Calculated properties

r2SCAN gives ordered Sc0.5Al0.5N (space group P3m1, #156) (at 10 GPa) a volumetric strain of -9.648 %.
Experimentally, AgGaSe2 (I-42d) has a formation enthalpy of -239.4 kJ/mol (298 K, EMF). optB88-vdW gives AGSe (space group Pmn21, #31) (remark: doubtful: it includes the strain energy of another functional's geometry) an E_form of -0.35 eV atom⁻¹.
PET-MAD-S 1.6 (machine-learned potential) predicts that VTa2NbC4 (space group Cmmm, #65) has a shear modulus (VRH average) of 154.1 GPa, a VRH-averaged elastic modulus E of 382.5 GPa, a VRH Poisson's ratio of 0.241, a speed of sound (longitudinal, polycrystalline) of 6.467 km s⁻¹, a transverse sound velocity vt of the polycrystalline aggregate of 3.778 km s⁻¹ and a Debye temperature from elastic constants of 567.0 K.
TM predicts that ordered W0.5Mo0.5Al (space group Pm, #6) has a theoretical E_gap of 0.00 eV.
SOGGA predicts that Tl2ZrCl4IBr (space group Cm, #8) (remark: doubtful: it includes the strain energy of another functional's geometry) has an E_mix (ref. Tl2ZrCl4Br2 and Tl2ZrCl4I2, both C2/m) of 1.411 meV per atom.
PBEsol gives Hg3S2Se (space group Immm) a Debye temperature from elastic constants of 183.7 K.
LDA gives KCs2F3 (space group I4/mmm, #139) (remark: doubtful: it relaxed to a cell whose proportions differ from the given one's by over 8%) a hole effective mass mh* harmonically averaged over directions of 8.064 m₀.
As measured, unstrained Hf3Si2 (P4/mbm) has a = 6.982 Å (powder, Debye-Scherrer X-ray diffraction). As measured, unstrained Hf3Si2 (U3Si2 type, P4/mbm) has a density of 10.92 g/cm³. r2SCAN gives Hf3Si2 (space group P4/mbm, #127) (+0.5% biaxial strain in the (001) plane) an a of 7.034 Å, a c lattice constant of 3.643 Å, a mass density of 10.90 g/cm3, a mean nearest-neighbor separation of 2.629 Å, a shortest Si nearest-neighbour distance of 2.461 Å and a longest Si–neighbour distance in the first coordination sphere of 2.793 Å.
PBEsol gives TiTaMo2 (space group Pmmm, #47) (remark: without LO-TO splitting) a top zone-centre optical mode of 291 cm^-1.
rMS-RPBEl gives MnAu (space group P4/mmm) a total magnetic moment per atom of 0.00 Bohr magnetons per atom.
r2SCAN predicts that FrBiF6 (space group R-3, #148) (remark: without LO-TO splitting) has a top zone-centre optical mode of 549 cm^-1.
r2SCAN gives Fe3GaSi2 (space group P6/mmm, #191) (+0.8% biaxial strain in the (0001) plane) a mean atomic volume of 13.7 A^3/atom.